## TaMoS4 (Cm)
optB88-vdW results
ΔE_f: -1.19 eV/atom

## (10-10)-oriented wurtzite cadmium telluride surface (P63mc), 15.7 Å thick film
PBE results
CBM depth below vacuum: 3.93 eV
expt.: CdTe (F-43m): electron affinity 4.28 eV